Simulation summary

- trigonal platinum disulphide (#164), +1% equibiaxial strain in (0001): rVV10 average volume per atom 19.2 Å3/atom; vs experiment: unstrained PtS2 (P-3m1): volume 18.26 Å³/atom (diffraction)
- monoclinic Ga$_{2}$B$_{3}$N$_{3}$P$_{2}$ (#8): DFT (r2SCAN) average electron effective mass 0.41 m_0
- delafossite PdCoO$_{2}$ (#166): DFT (r2SCAN) formation enthalpy -1.10 eV/atom
- tetragonal Ba$_{2}$ZrPbO$_{6}$ (#123), using the Ba$_{2}$TiPbO$_{6}$ cell parameters: hybrid DFT (HSE06) computed min. direct gap 2.933 eV
- tetragonal Y$_{2}$AuO$_{4}$ (#139): SevenNet-l3i5 (machine-learned potential) average volume per atom 14.0 Å3/atom
- tetragonal BaSnO$_{2}$S (#123): r2SCAN+D3(BJ) average volume per atom 17.7 Å3/atom
- monoclinic Mg$_{2}$TiSn$_{3}$O$_{10}$ (#8), +1.5% equibiaxial strain in (001): DFT (LDA) average electron effective mass 0.45 m_0
- L12 CrPt3 (Pm-3m): DFT (r2SCAN) average volume per atom 14.8 Å3/atom; vs experiment: volume 14.52 Å³/atom (diffraction)